HSE06@PBE gives In8Te3Se3S2 (space group No. 156) a computed lowest direct bandgap of 0.538 eV. GW (G₀W₀@PBE) predicts that cubic BAs has a computed lowest direct bandgap of 4.069 eV. As measured, BAs (F-43m) has a smallest direct gap of 4.12 eV (zinc blende, 300 K, spectroscopic ellipsometry).